Calculated properties

Formula; Functional; Result; measured
L21 Ni2NbAl; PET-OMATPES (a learned potential that was trained on r²SCAN), at its own relaxed structure and not DFT's; formation energy from the elements -0.4 eV atom⁻¹; -
lillianite (Pb3Bi2S6); AM05; "cell parameter a 4.075 angstrom; lattice constant b 13.408 angstrom; c 20.609 angstrom"; a = 4.09, b = 13.58, c = 20.51 Å (diffraction, on the paper's own axes)